compound; symmetry; system; functional; remark; result; experiment
PTaO4; Cmmm; -; PBEsol; -; B_0 281 GPa; -
ordered Ga0.75Al0.25N; P-43m; (001) in-plane biaxial strain of -0.8%; GFN1-xTB (tight binding); -; lowest Γ-point phonon frequency excluding acoustic modes (imaginary reported as negative) 120.2 cm-1; -
Co2AlCu; P-6m2; -; PBE; -; "density ρ 7.280 g/cm3; ⟨d_NN⟩ 2.489 Å; lattice parameter along the a axis 2.619 Å; cell length c 8.004 Å; ⟨d⟩ from the Al site to its 12 NNs 2.544 Å"; -
MgAl2O4 spinel; -; (001) in-plane biaxial strain of -1%; PBEsol; without LO-TO splitting; ω_max(Γ) 753 cm-1; unstrained MgAl2O4 (cubic spinel, Fd-3m): highest zone-centre phonon = 768 cm⁻¹ (single crystal, confocal Raman)